r2SCAN+SOC gives the (100) surface plane of titanium tantalum antimonide TiTaSb (I4/mmm, #139) (8.0 Å film) a specific surface energy of 1.75 J/m2.
Experimentally, PbI2 (P63mc) has an optical gap of 2.58 eV (nanostructure, 3 layers, 3 nm, 4 K, exciton photoluminescence peak wavelength). HSE06@PBE gives a sheet of 4H-PbI2 (P63mc) (2 layers) a calculated Eg of 3.11 eV.
rVV10 gives Cd substituting for Mg (Cd_{Mg}) in MgIn2Po4 (I-4, #82) (1 in 5) (remark: doubtful: it includes the strain energy of another functional's geometry) a substitutional energy of 0.63 eV.
DFT (r2SCAN) predicts that Nb substituting for Cu (Nb_{Cu}) in L12 PdCu3 (1 in 24) has an electronic DOS in a window of about ±0.4 eV centered on the Fermi energy of 0.306 states/eV per atom.
r2SCAN-L predicts that the Cr-Ru compound CrRu5 (P-62m, #189) (remark: doubtful: it includes the strain energy of another functional's geometry) has a formation enthalpy of 0.03 eV atom⁻¹.
DFT (PBEsol) predicts that Zn substituting for Ag (Zn_{Ag}) in silver arsenate (P-43n, #218) (1 in 12) has an electronic DOS in a window of about ±0.4 eV centered on the Fermi energy of 0.056 states/eV per atom.
DFT (r2SCAN) gives a neutral vacancy on the Mg sublattice (V_{Mg}) (next to 3 Au, 1 Mg and 12 Zn) in Mg-Au-Zn compound Mg3AuZn8 (Cm, #8) (36-atom cell) an electronic DOS in a window of about ±0.4 eV centered on the Fermi energy of 0.237 states/eV per atom.
DFT (PBEsol) gives Te substituting for Sb (Te_{Sb}) in ordered InP0.75Sb0.25 (Amm2, #38) (1 in 4) a calculated E_LUMO − E_HOMO of 0.000 eV.
optB88-vdW gives the Ti-Ni-Al compound TiNi2Al3 (P4/mmm, #123) an electronic DOS in a window of about ±0.4 eV centered on the Fermi energy of 0.553 states/eV per atom.
rev-vdW-DF2 predicts that ZrSnPtSe4S2 (Cm) has a calculated Eg of 0.60 eV.
BEEF-vdW gives the (110) surface plane of chromium titanium zirconium nitride CrTiZrN3 (I4mm, #107) (8.7 Å film) an electronic DOS in a window of about ±0.2 eV centered on the Fermi energy of 0.278 states/eV per atom, a spin polarization near the Fermi level of -28.96 % and a largest atomic spin magnetic moment of 3.236 μ_B.
hybrid DFT (HSE06) gives the (101) surface plane of Ti-Ta-Ni-Al compound Ti2TaNi2Al5 (P4/mbm, #127) (3.6 Å film) an E_vac − E_VBM of 4.06 eV.